## ordered Sn0.5Ge0.5 in R-3m, #166, -1.5% biaxial strain in the (0001) plane
LDA results
remark: doubtful: the k-mesh, or the interpolation on it, may be too coarse
electronic DOS in a window of about ±0.2 eV centered on the Fermi energy: 0.050 states/eV per atom

## Ba2AsSbS6 in Fm-3m, #225
LDA results
electronic DOS in a window of about ±0.2 eV centered on the Fermi energy: 0.450 states/eV per atom

## ThCr2Si2-type SrPd2Sb2 in I4/mmm, +0.75% biaxial strain in the (001) plane
GGA-PBE results
electronic DOS in a window of about ±0.2 eV centered on the Fermi energy: 0.396 states/eV per atom
elastic strain energy: 0.853 meV/atom
average in-plane normal stress (+ tensile, − compressive): 0.668 GPa

## IrNi3GeSi3 in Pm, #6
BLYP results
electronic DOS in a window of about ±0.2 eV centered on the Fermi energy: 0.313 states/eV per atom

## CuIn2 in P-3m1, at 2 GPa
RPBE results
electronic DOS in a window of about ±0.2 eV centered on the Fermi energy: 0.343 states/eV per atom
Fermi-surface average of vF: 10.76 10⁵ m/s

## RuBi2FeO6 in R3, #146
GGA-PBEsol results
electronic DOS in a window of about ±0.2 eV centered on the Fermi energy: 0.674 states/eV per atom
spin polarization near EF: 21.78 %
max. atomic spin moment ms: 3.598 μ_B

## TiYAl2O6 in P4/mmm
GGA-PBEsol results
electronic DOS in a window of about ±0.2 eV centered on the Fermi energy: 0.286 states/eV per atom
spin polarization near EF: 99.84 %
max. atomic spin moment ms: 0.882 μ_B

## copper in Fm-3m, #225
GGA-PBEsol results
electronic DOS in a window of about ±0.2 eV centered on the Fermi energy: 0.310 states/eV per atom
Fermi-surface average of vF: 10.68 10⁵ m/s

## ScP2S4I in P4/mmm, #123, at 3 GPa
GGA-PBEsol results
electronic DOS in a window of about ±0.2 eV centered on the Fermi energy: 0.274 states/eV per atom

## Ni2InSb in Pmn2_1, #31, -4.5% uniaxial strain along [001]
LDA results
electronic DOS in a window of about ±0.2 eV centered on the Fermi energy: 0.454 states/eV per atom
elastic strain energy: 4.645 meV/atom
tension-positive uniaxial stress: -1.621 GPa

## famatinite Cu3SbS4 in I-42m, -3% biaxial strain in the (100) plane
GGA-PBEsol results
electronic DOS in a window of about ±0.2 eV centered on the Fermi energy: 0.234 states/eV per atom
elastic strain energy: 9.059 meV/atom
average in-plane normal stress (+ tensile, − compressive): -2.493 GPa

## Sr2SnRuO6 in I4/m, #87
SCAN results
remark: doubtful: the run may have ended in a false, metastable or unconverged electronic or spin state
electronic DOS in a window of about ±0.2 eV centered on the Fermi energy: 0.487 states/eV per atom
spin polarization near EF: 20.87 %
max. atomic spin moment ms: 0.433 μ_B

## FeSe, sheet
WC results
remark: doubtful
electronic DOS in a window of about ±0.2 eV centered on the Fermi energy: 0.701 states/eV per atom

## Ni3Fe in R-3m, #166, +2% uniaxial strain along [11-20]
LDA results
electronic DOS in a window of about ±0.2 eV centered on the Fermi energy: 1.371 states/eV per atom
Fermi-surface average of vF: 2.494 10⁵ m/s
spin polarization near EF: -50.05 %
max. atomic spin moment ms: 2.208 μ_B
experiment: unstrained Ni3Fe (Pm-3m): ordered moment = 2.75 μB (for Fe, neutron diffraction)

## barium iron niobate in P4/mmm, #123, started as P4/mmm
SCAN results
remark: not the ground state
electronic DOS in a window of about ±0.2 eV centered on the Fermi energy: 0.150 states/eV per atom
spin polarization near EF: -55.61 %
max. atomic spin moment ms: 4.003 μ_B

## TaV2N3 in P-6m2, #187, on the lattice of TaNb2N3
GGA-PBE results
remark: doubtful
electronic DOS in a window of about ±0.2 eV centered on the Fermi energy: 0.139 states/eV per atom

## AgCuSn in I4/mmm, #139
PBEsol+D3(BJ) results
electronic DOS in a window of about ±0.2 eV centered on the Fermi energy: 0.281 states/eV per atom

## NiAs-type titanium arsenide, +1.6% biaxial strain in the (0001) plane
GGA-PBEsol results
electronic DOS in a window of about ±0.2 eV centered on the Fermi energy: 0.781 states/eV per atom
Fermi-surface average of vF: 3.004 10⁵ m/s
elastic strain energy: 3.232 meV/atom
average in-plane normal stress (+ tensile, − compressive): 2.378 GPa

## WMo2 in P-3m1
GGA-PBEsol results
electronic DOS in a window of about ±0.2 eV centered on the Fermi energy: 0.561 states/eV per atom
Fermi-surface average of vF: 7.580 10⁵ m/s

## ZrGa3 in I4/mmm, #139, on the lattice of TiGa3
GGA-PBE results
electronic DOS in a window of about ±0.2 eV centered on the Fermi energy: 0.270 states/eV per atom
Fermi-surface average of vF: 7.353 10⁵ m/s
polarization-averaged intraband plasma energy: 5.193 eV
bare in-plane plasma frequency ωp,ab: 5.328 eV
Drude ħω_p (c-axis component): 4.912 eV
directionally averaged resistivity–mean free path product: 14.80 10⁻¹⁶ Ω m²

## Cd2LaTaN4 in I-4m2, #119, at 3 GPa
GGA-PBE results
electronic DOS in a window of about ±0.2 eV centered on the Fermi energy: 0.061 states/eV per atom

## NbGe2Sb in R3m, #160
RPBE results
electronic DOS in a window of about ±0.2 eV centered on the Fermi energy: 0.685 states/eV per atom
Fermi-surface average of vF: 3.146 10⁵ m/s

## NbTi3Si2Ge2 in Pmm2, #25, +0.8% biaxial strain in the (001) plane
r²SCAN results
electronic DOS in a window of about ±0.2 eV centered on the Fermi energy: 0.460 states/eV per atom
elastic strain energy: 1.550 meV/atom
average in-plane normal stress (+ tensile, − compressive): 2.289 GPa

## PdSn4 in Ccce, #68
vdW-DF-C09 results
electronic DOS in a window of about ±0.2 eV centered on the Fermi energy: 0.413 states/eV per atom